Computed values

orthorhombic PbSiC (Imm2, no. 44) by vdW-DF-cx -> cell volume per atom 19.0 Å³ per atom
cubic PdY3Ba (Pm-3m, no. 221) by TPSS -> cell volume per atom 35.0 Å³ per atom
SrF2 (P-62m) by PET-OMAD-S (machine-learned potential) -> cell volume per atom 14.3 Å³ per atom [measured: SrF2 (Fm-3m): volume = 16.26 Å³/atom (diffraction)]
In2TlAl2Sb5 (Imm2), at 1.5 GPa by r²SCAN+D3(BJ) -> cell volume per atom 31.7 Å³ per atom
tetragonal GaIn5S8 (I-4, no. 82), under 8 GPa pressure by TM (remark: doubtful: it relaxed to a cell whose proportions differ from the given one's by over 8%) -> cell volume per atom 18.1 Å³ per atom
diamond-cubic germanium (Fd-3m, no. 227) by HSE -> cell volume per atom 23.0 Å³ per atom [measured: volume = 22.64 Å³/atom (298 K, diffraction)]
CsScTe2 (R-3m) by vdW-DF -> cell volume per atom 37.8 Å³ per atom
monoclinic ZnHg3Se2STe (Cm, no. 8) by Stillinger-Weber (force field) -> cell volume per atom 27.3 Å³ per atom
V8Rh (I4/mmm), +2.4% uniaxial strain along [001] by r²SCAN -> cell volume per atom 13.3 Å³ per atom
tetragonal CdPb4S3Se2 (I4mm, no. 107), (110)-plane biaxial strain: +1.5% by MACE-MPA-0 (machine-learned potential) -> cell volume per atom 27.9 Å³ per atom
orthorhombic Sc2Se2Te (Immm, no. 71) by AM05 -> cell volume per atom 26.2 Å³ per atom
orthorhombic PdNb2 (Fmmm, no. 69), (100)-plane biaxial strain: -1% by PET-MAD-S 1.6 (machine-learned potential) -> cell volume per atom 16.8 Å³ per atom